First-principles data

At the MACE-MPA-0 (machine-learned potential) level, PrScOS2 (P4/nmm) shows an elastic constant C44 of 31.75 GPa, a Poisson's ratio (Hill average) of 0.274, a longitudinal speed of sound in a polycrystal of 5.432 km/s, a transverse speed of sound in a polycrystal of 3.031 km/s and an elastic Debye temperature of 369.3 K.
At the r2SCAN meta-GGA level, Co3C (tricobalt carbide) (No. 167) shows a formation energy of 0.2 eV per atom. As measured, Co3C (Pnma) has a formation enthalpy of 3.95 kcal/mol, or 0.0428 eV/atom (298 K).
According to DFT (PBEsol), In6AsP5 (No. 157) (sheared by +4.5% between the [11-20] and [1-100] axes) has an energy relative to the unstrained cell of 5.026 meV/atom and a shear stress of 1.385 GPa.
At the r²SCANh level, PbZn3S3Te (No. 160) shows a theoretical smallest direct gap of 2.082 eV.
At the DFT-LDA level, PtTa2S4Se2 (No. 12) shows a density of states within about 0.2 eV of the Fermi level of 0.150 states/eV per atom.
According to rev-vdW-DF2, ZrSeTe (No. 11) has a volume of 28 Å³ per atom.
According to rVV10, C6H10S2 (No. 14) (+0.75% (001) biaxial strain) (remark: doubtful) has an electron effective mass of 0.82 electron masses.
According to r2SCAN meta-GGA, SrNiRuGe2 (No. 119) (+0.8% (100) biaxial strain) has a lattice constant c of 11.26 Å, a density of 6.936 g/cm³, a mean distance to the nearest neighbour of 2.573 Å, a shortest distance from Sr to its first shell of neighbours of 3.277 Å, a longest distance from Sr to its first shell of neighbours of 3.496 Å and a strain normal to the (100) plane of -0.533 %.
According to HSE06 hybrid DFT, Sc4PdPt2Ga (R-3m) (-0.75% uniaxial strain along [0001]) has a theoretical band gap of 0.0 eV.
According to HSE06 hybrid DFT, Ag2HgSiS4 (No. 31) has a theoretical band gap of 1.7 eV.
At the r2SCAN meta-GGA level, RbKH2S2O6 (P1) (+1.5% uniaxial strain along [001]) (remark: doubtful) shows a hole mass (harmonic mean over directions) of 4.467 m_e.
According to r2SCAN meta-GGA, V2C (divanadium carbide) (No. 164) has a volume of 11 Å³ per atom. Experiment gives V2C (Pbcn) a volume of 10.99 Å³/atom (diffraction).
At the HSE06 hybrid DFT level, CoCu4Al2 (R-3m) shows a density of states within about 0.2 eV of the Fermi level of 0.230 states/eV per atom, a spin polarisation near the Fermi level of -6.16 % and a largest spin moment on one atom of 1.788 μB.
According to DFT-LDA, Mn5Al6 (No. 71) has a magnetic moment of 1.2 μB per atom.
At the HSE06 hybrid DFT level, ZrGeSiN4 (Imma) shows a theoretical smallest direct gap of 1.646 eV.
At the MACE-MPA-0 (machine-learned potential) level, Pd2Au3In2 (No. 12) shows a volume of 18 Å³ per atom.
At the DFT (PBEsol) level, CoAg2Ni6Cu6 (No. 42) shows a volume of 12 Å³ per atom.
According to r2SCAN meta-GGA, ordered Si0.5Ge0.5S2 (No. 1) has an electron effective mass of 1.36 electron masses.
At the MACE-MPA-0 (machine-learned potential) level, Al4Te3O3 (No. 8) shows a formation energy of -1.6 eV per atom.
At the DFT (PBEsol) level, MnFe4Pt3Ni4 (No. 47) (remark: without LO-TO splitting) shows a highest zone-center phonon of 269 cm⁻¹.
At the DFT (PBEsol) level, Pb4SnS5 (R-3m) shows a formation energy of -0.5 eV per atom.
According to DSH, fcc argon (No. 225) (at p = 3 GPa) has a theoretical band gap of 14.3 eV. In the lab, Ar (solid, Fm-3m) at ambient pressure shows a band gap of 14.17 eV (Wannier exciton series limit, exciton absorption spectra).
At the SCAN level, Bi2CN2O2 (No. 194) shows a volume of 16 Å³ per atom.
According to DFT (PBEsol), Zr4TiTaN6 (Amm2) has a density of states within about 0.4 eV of the Fermi level of 0.330 states/eV per atom.